crystal & space group & case & lab value & method & remark & result \\
\hline
AuCu & Pm-3m, #221 & -2.4% (001) biaxial strain & - & HSE06 & - & mean density of states in a window of roughly ±0.2 eV centred on EF 0.236 states/eV per atom; Fermi-surface average of vF 15.16 10⁵ m/s \\
Ba3SiSe & Imma, #74 & - & - & SCAN & doubtful: it includes the strain energy of another functional's geometry & E_f -1.03 eV per atom \\
TaIrNi2 & P4/mmm & - & - & OFR2 & - & computed E_gap 0.00 eV \\
Sr2RuSnO6 & P4/mmm, #123 & - & - & r²SCAN & - & computed E_gap 0.00 eV \\
Sc2Ag2Cu2CdIn & P-4m2, #115 & - & - & PET-MAD-S 1.6 (machine-learned potential) & - & compression modulus 83 GPa \\
YCdAsO & P4/nmm & on the lattice of YZnAsO & - & MACE-MPA-0 (machine-learned potential) & - & Hill shear modulus 31.33 GPa; E_Hill 85.83 GPa; C11 186.7 GPa; C12 114.9 GPa; C13 83.45 GPa; C33 112.1 GPa \\
V8CrMo3 & C2/m, #12 & +0.5% (100) biaxial strain & - & PET-MAD-S 1.6 (machine-learned potential) & - & energy relative to the unstrained structure 0.551 meV per atom; average in-plane normal stress (+ tensile, − compressive) 1.241 GPa \\
Au3Cd2AsO6 & C2/m, #12 & - & - & HSE06 & - & computed min. direct gap 0.924 eV \\
Pb2FeTaO6 (lead iron tantalate) & Pmm2, #25 & - & Pb2FeTaO6 (alloy, R3m): ordered moment = 3.08 μB (for Fe, 10 K, neutron powder diffraction) & HSE06 & not the ground state & highest spin magnetic moment among all atomic sites 4.224 μ_B \\
1T-chromium ditelluride & P-3m1, #164 & cell parameters taken from NbTe2 & unstrained CrTe2 (P-3m1): saturation moment per atom = 0.5667 μB & r2SCAN+SOC & - & magnetic moment per atom 0.84 μ_B/atom \\
PbCuTiH6 & F-43m, #216 & - & - & AM05 & - & mean density of states in a window of roughly ±0.2 eV centred on EF 0.440 states/eV per atom; spin polarisation in the vicinity of the Fermi level 60.85 %; highest spin magnetic moment among all atomic sites 0.440 μ_B \\
CaSiH6 & R-3, #148 & - & - & HSE06 & - & average electron effective mass 0.39 m₀ \\
Ta2NbIr3Ga3 & Ama2, #40 & - & - & OFR2 & doubtful: it includes the strain energy of another functional's geometry & E_f -0.58 eV per atom \\
thiourea (CH4N2S) & Pnma, #62 & - & - & HSE06+D3 & - & computed min. direct gap 4.669 eV \\
Mg2Al & Cmcm & - & - & SevenNet-l3i5 (machine-learned potential) & - & mean atomic volume 20.5 Å³/atom \\
Cu2Pd5 & C2/m, #12 & - & - & MACE-MPA-0 (machine-learned potential) & - & compression modulus 146 GPa \\